{"compound": "ZnMgGeO₄", "space_group": "P4₁22", "method": "hybrid DFT (HSE06)", "theoretical band gap [eV]": 4.73}
{"compound": "alpha-PbO2-type SnO₂", "method": "G0W0 with spin-orbit coupling", "theoretical band gap [eV]": 3.70, "experiment": "SnO2 (Pbcn): band gap 3.74 eV (film, optical transmission)"}